With r²SCAN, we obtain for the neutral point defect Nb_Ta in TaNbRu5Co (space group P4/mmm) (32-atom cell) an average nearest-neighbor outward relaxation at the defect site of 0.002 Å and a maximum atomic displacement in the host lattice of 0.005 Å. With PBEsol, we obtain for TaRh2Ni (space group I4/mmm) a mean density of states in a window of roughly ±0.2 eV centred on E_F of 1.019 states/eV per atom and a mean carrier speed at the Fermi energy of 3.122 10⁵ m/s. With DD-PBE0, we obtain for the point defect Mg_Zn (site 2 of 2) in CdZn2S3 (space group P6_3mc) (1 in 16) a calculated largest eigenvalue gap in the neighborhood of the Fermi level of 2.887 eV and a calculated energy gap between occupied and unoccupied states of 2.887 eV. With TM, we obtain for the neutral point defect Al_Sn in Pt5AlSn (space group P4/mmm) (28-atom cell) a mean density of states in a window of roughly ±0.4 eV centred on E_F of 0.514 states/eV per atom. With HSE06, we obtain for a thin (100)-oriented layer of AgZnVO4 (about 8 Å thick, with Se for the outermost O) a calculated E_g (direct) of 2.439 eV. Calculations on MoPd6Al (space group P4/mmm) with r²SCAN yield a mean density of states in a window of roughly ±0.4 eV centred on E_F of 0.531 states/eV per atom, a near-E_F spin polarization of 37.57 % and a max. atomic spin moment m_s of 0.957 μ_B. With MACE-MPA-0 (machine-learned potential), we obtain for CoNi3 (space group R-3m) an isotropic aggregate V_P of 6.408 km/s, a shear sound speed (polycrystalline) of 3.484 km/s and an elastic Debye temperature θ_D of 521.0 K. Calculations on a (10-10)-oriented surface of Hf2IrAl3 (space group P6_3/mmc) (4.5 Å film) with r²SCAN yield a workfunction of 3.79 eV. With optB88-vdW, we obtain for Ag7Cu2 (space group C2/m) a mean density of states in a window of roughly ±0.4 eV centred on E_F of 0.273 states/eV per atom. Calculations on a (10-10)-oriented surface of TaReSi (space group P-62m) (11.8 Å film) with PET-OMat-S (machine-learned potential) yield a surface energy of 2.49 J/m². With HSE06, we obtain for the neutral point defect v_In (site 1 of 2) in In4GaB2As7 (space group Imm2) (28-atom cell, from the pure elements) (remark: doubtful: it includes the strain energy of another functional's geometry) a formation energy of 3.13 eV. With AM05, we obtain for BaSr2SnO (space group P4/mmm) an arithmetic mean of the Voigt and Reuss shear moduli of 34.26 GPa, a modulus of elasticity (Hill average) of 81.85 GPa, a maximum phonon frequency at Γ (simulation cell) of 242.6 cm-1, a ΔE_mix vs. Pm-3m Ba3SnO and Pm-3m Sr3SnO of 21.81 meV atom⁻¹, a Poisson's ratio (Voigt–Reuss–Hill average) of 0.195 and an isotropic aggregate V_P of 4.173 km/s. Calculations on Sr2CuFeO3S (space group P4/nmm) with HSE03 yield a max. atomic spin moment m_s of 4.020 μ_B. In the lab, it shows an ordered moment of 3.42 μB (for Fe, 1.5 K, neutron powder diffraction). Calculations on a (110)-oriented surface of MnCoPtGa (space group F-43m) (6.3 Å film) with r²SCAN yield a calculated band gap of 0.00 eV. With r²SCAN, we obtain for UCoAl (space group P-62m) (remark: doubtful) a mean density of states in a window of roughly ±0.2 eV centred on E_F of 0.802 states/eV per atom, a near-E_F spin polarization of 16.59 % and a max. atomic spin moment m_s of 1.630 μ_B. With r²SCAN, we obtain for a neutral Cu vacancy (13-fold site) in HfTi3Cu2 (space group P4mm) (24-atom cell) a mean density of states in a window of roughly ±0.4 eV centred on E_F of 0.701 states/eV per atom. Calculations on a neutral Al vacancy (site 1 of 3) in In4Al3As4Sb3 (space group Imm2) (28-atom cell) with r²SCAN yield an average nearest-neighbor outward relaxation at the defect site of -0.240 Å and a maximum atomic displacement in the host lattice of 0.392 Å. With HSE06, we obtain for ordered Sn0.25Ge0.75Se2 (space group C2) a lattice constant a of 8.598 Å, a lattice constant b of 9.695 Å and a c of 8.608 Å. Calculations on a 2D sheet of PtSe2Br2 (space group C2/m) (1 layer) with GW (G₀W₀@r2SCAN) yield a calculated band gap of 1.97 eV. With r2SCAN+rVV10+SOC, we obtain for the neutral point defect v_Cd in PbCdSn2Te4 (space group P2/m) (32-atom cell, from the pure elements) (remark: doubtful: it includes the strain energy of another functional's geometry) a formation energy of 1.06 eV. With HISS, we obtain for a 2D sheet of Hf2TiSnS8 (space group C2/m) (2 layers) an electron affinity (EA) of 5.63 eV. Calculations on a (11-20)-oriented surface of AlGeP (space group P3m1) (9.8 Å film) with SCAN yield an electron affinity (EA) of 4.71 eV. Calculations on LaYO3 (lanthanum yttrium oxide) (space group R-3) with MACE-MPA-0 (machine-learned potential) yield an arithmetic mean of the Voigt and Reuss shear moduli of 47.29 GPa, a modulus of elasticity (Hill average) of 125.0 GPa, a c11 of 213.2 GPa, a c12 of 111.2 GPa, a c13 of 75.77 GPa and a c33 of 137.9 GPa. Calculations on the neutral point defect Co_Cr in CrCo3 (space group P6_3/mmc) (24-atom cell, Co-rich) with r²SCAN (remark: doubtful) yield a formation energy of -4.42 eV. With r2SCAN+D3(BJ)-ATM, we obtain for Nb2C (diniobium carbide) (space group P-3m1) a mean density of states in a window of roughly ±0.4 eV centred on E_F of 0.438 states/eV per atom. Calculations on In3GaAl2As5P (space group Cm) with PBEsol yield a harmonic mean of the directional hole effective masses of 0.105 m_e and a ΔE_mix vs. Cm In3GaAl2As6 and Cm In3GaAl2P6 of 0.135 meV atom⁻¹. With MVS, we obtain for the (100) surface of La4In2O (space group I4/mmm) (12.2 Å film) a mean density of states in a window of roughly ±0.2 eV centred on E_F of 0.778 states/eV per atom. Calculations on YFe2AsP (space group Fmm2) with r²SCAN yield a lattice constant a of 5.459 Å, a lattice constant b of 5.461 Å, a c of 9.813 Å, a density of 6.959 g/cm^3, a ⟨d_NN⟩ of 2.370 Å and an avg. distance from Fe to its 4 NNs of 2.237 Å. With TASK, we obtain for SrLaBiZrO6 (space group R3) an electron band mass of 0.98 m_e. Calculations on Zr6IrTe2 (space group P31m) with r²SCAN yield a mean density of states in a window of roughly ±0.4 eV centred on E_F of 0.634 states/eV per atom. Calculations on a (100)-oriented surface of InSeO3F (space group P-1) (8.2 Å film) with PBEsol yield an electron affinity (EA) of 4.51 eV. Calculations on the point defect B_O in CaRh3O4 (space group Pm-3n) (1 in 16) with r²SCAN yield a mean density of states in a window of roughly ±0.4 eV centred on E_F of 0.775 states/eV per atom.